compound	space group	case	experiment	method	remark	calculated smallest valence-to-conduction band gap at the same k-point [eV]
8H-SiC	P63mc	started as P63mc (form 1)	SiC (cubic, F-43m): smallest direct gap = 6.0 eV (300 K)	HSEsol	-	3.834
AlInSb2	R3m	-	-	PBEsol+D3	-	0.533
2H-aluminum nitride	-	[1-100] axis strained by +1%, remaining dimensions unchanged	unstrained AlN (2H, P63mc): band gap = 6.2 eV (direct)	HSE06@PBE	-	5.414
AgF5Li4	R-3m	-	-	r2SCAN	-	2.844
cubic barium zirconate	-	+1.5% isotropic strain within the (001) plane	unstrained BaZrO3 (cubic perovskite, Pm-3m): smallest direct gap = 4.86 eV (UV-visible transmittance)	GW (G0W0@PBE)	-	4.699
O6PbRb2SSe	R-3m	-	-	r2SCAN	-	3.725
Mg2STe	P3m1	-2.4% biaxial strain in the (11-20) plane	-	SCAN	-	2.008
ZrTi3O8	C222	+2.4% biaxial strain in the (100) plane	-	PBE	-	2.256
GaInO6Sc2	P-3m1	uniaxial [0001] strain of +1.5%	-	r2SCANh	-	3.338
2H delafossite AlAuO2	-	biaxially strained by +1% in the (0001) plane, cell otherwise fixed	-	PBE	-	2.018
Ga2SSe	P3m1	-4.5% isotropic strain within the (0001) plane	-	HSE06@PBE	-	2.957
HgZn3S2Se2	Cm	+0.75% uniaxial strain along [100]	-	PBEsol	-	0.395
Cl9In5	R-3c	-2.4% isotropic strain within the (0001) plane	-	HSE06	doubtful: the k-points may have missed a band edge, or a crossing of bands	3.674
h-BN	P63/mmc	+1.2% biaxial strain in the (0001) plane	BN (hexagonal (layered), P63/mmc): smallest direct gap = 6.42 eV (film, 300 K, photocurrent excitation spectroscopy)	r2SCAN	-	4.087
perovskite cesium cadmium fluoride	-	-	-	r2SCAN	-	5.260
Ga2SeTe	-	isolated sheet, uniaxial strain of -1% parallel to the shortest primitive vector	-	HSE06@PBE	-	1.793
In2SeTe	-	isolated sheet	-	HSE06	-	1.930
Cs2LiInCl6	P4/mmm	-1.6% biaxial strain in the (001) plane	-	HSE06@PBE	-	2.508
C6HfSi5	P3m1	-	-	HSE06	-	1.955
InN5Sc2Y2	I4/mmm	biaxially strained by -2.4% in the (001) plane, cell otherwise fixed	-	PBEsol	doubtful: the gap is so narrow that the bands may be crossed or inverted	0.065
cesium sodium indium chloride (Cs2NaInCl6)	Fm-3m	-1.6% isotropic strain within the (001) plane	unstrained Cs2NaInCl6 (Fm-3m): optical gap = 4.9 eV (powder, UV-vis absorption)	HSE06@PBE	-	4.588
Al2AsP	R3m	-1.2% isotropic strain within the (11-20) plane	-	PBE0@PBE	-	3.577
AlGa3O6	Cm	-1.5% isotropic strain within the (010) plane	Al0.5Ga1.5O3 (alloy, monoclinic beta, C2/m): band gap = 5.15 eV (film, XPS energy loss onset)	PBEsol	-	2.794
GeSb2Te7Y2	P3m1	+1.5% isotropic strain within the (0001) plane	-	HSE06@PBE	-	0.779
CSeZn3	R32	-	-	HSE06@PBE	-	1.823
ScPb2TaO6	Amm2	-	-	HSEsol	-	3.869
Ge4SSe7	C2	biaxially strained by +1.5% in the (010) plane, cell otherwise fixed	-	PBE+D3(BJ)	-	1.891
ZnO	P4/mmm	+2.4% biaxial strain in the (001) plane, other dimensions held	unstrained ZnO (wurtzite, P63mc): band gap = 3.35 eV (300 K, direct)	HSE06	doubtful: the step to a band edge, which was taken from another method's bands, may not hold here	3.162
BInK2O4	F-43m	-	-	r2SCAN+SOC	-	2.689
calcite-type scandium borate	-	-	-	PBEsol+U	-	4.110
AlGaIn2O6	R3	with the lattice vectors of ScIn2GaO6	-	PBEsol	-	1.778
MgTe2Zn	R3m	-	-	GLLB-SC	-	2.294